formula	space group	system	functional	remark	result	experimental value
cubic BiCu3Se4	No. 215	-	PBEsol+D3(BJ)	-	DOS near EF (about ±0.2 eV) 0.663 states/eV per atom	-
monoclinic Mo5Ni	No. 12	-	PBEsol	-	DOS near EF (about ±0.2 eV) 0.859 states/eV per atom	-
orthorhombic B4Ta3	No. 71	-	LDA	-	DOS near EF (about ±0.2 eV) 0.269 states/eV per atom	-
tetragonal WGe2 (tungsten digermanide)	No. 139	under biaxial strain of +3.6% in the (001) plane, other dimensions fixed	MS0	-	DOS near EF (about ±0.2 eV) 0.253 states/eV per atom; average Fermi velocity 4.087 10⁵ m/s; E_strain 63.60 meV atom⁻¹; average in-plane normal stress (+ tensile, − compressive) 15.36 GPa	-
Co2ZrSi2	I4/mmm	-3% uniaxial strain along [100]	LDA	-	DOS near EF (about ±0.2 eV) 0.456 states/eV per atom; E_strain 10.13 meV atom⁻¹; axial stress under uniaxial loading (tensile positive) -8.195 GPa	-
Co4CuAl5	R-3m	+2% biaxial strain in the (0001) plane	v2-sregTM	-	DOS near EF (about ±0.2 eV) 0.614 states/eV per atom	-
hexagonal InNb3	No. 194	-	r²SCAN	-	DOS near EF (about ±0.2 eV) 1.174 states/eV per atom	-
CsCl-type InPd	-	-	MVS	-	DOS near EF (about ±0.2 eV) 0.303 states/eV per atom; average Fermi velocity 11.35 10⁵ m/s	-
tetragonal Ba2HgPt3Sn4	No. 115	-	HSEsol+SOC	doubtful	DOS near EF (about ±0.2 eV) 0.349 states/eV per atom	-
orthorhombic CTe2 (carbon ditelluride)	No. 64	under an applied pressure of 3 GPa	r²SCAN	-	DOS near EF (about ±0.2 eV) 0.095 states/eV per atom	-
tetragonal AsNdPRu2	No. 107	at the lattice parameters of LaRu2AsP	HSE06	-	DOS near EF (about ±0.2 eV) 0.814 states/eV per atom; spin polarisation of the electronic states near the Fermi level 65.79 %; highest spin moment of any atom 3.545 μ_B	-
orthorhombic Co2NiPd6	No. 69	(001)-plane biaxial strain: +1.5%	r²SCAN	-	DOS near EF (about ±0.2 eV) 0.782 states/eV per atom; spin polarisation of the electronic states near the Fermi level -57.19 %; highest spin moment of any atom 2.246 μ_B; E_strain 3.291 meV atom⁻¹; average in-plane normal stress (+ tensile, − compressive) 2.480 GPa	-
trigonal Pd2Se6Te	No. 162	-	TM	doubtful	DOS near EF (about ±0.2 eV) 0.405 states/eV per atom	-
Nb3B2	P4/mbm	-	r2SCAN+SOC	-	DOS near EF (about ±0.2 eV) 0.269 states/eV per atom	-
Sc3Pd2Al3Ga	P-6	-	PBEsol+D3(BJ)-ATM	-	DOS near EF (about ±0.2 eV) 0.570 states/eV per atom	-
rock-salt uranium antimonide	-	-	PBEsol+SOC	-	DOS near EF (about ±0.2 eV) 3.231 states/eV per atom; highest spin moment of any atom 1.953 μ_B; maximum absolute local orbital moment 3.181 μ_B	ordered moment = 2.8 μB (for U)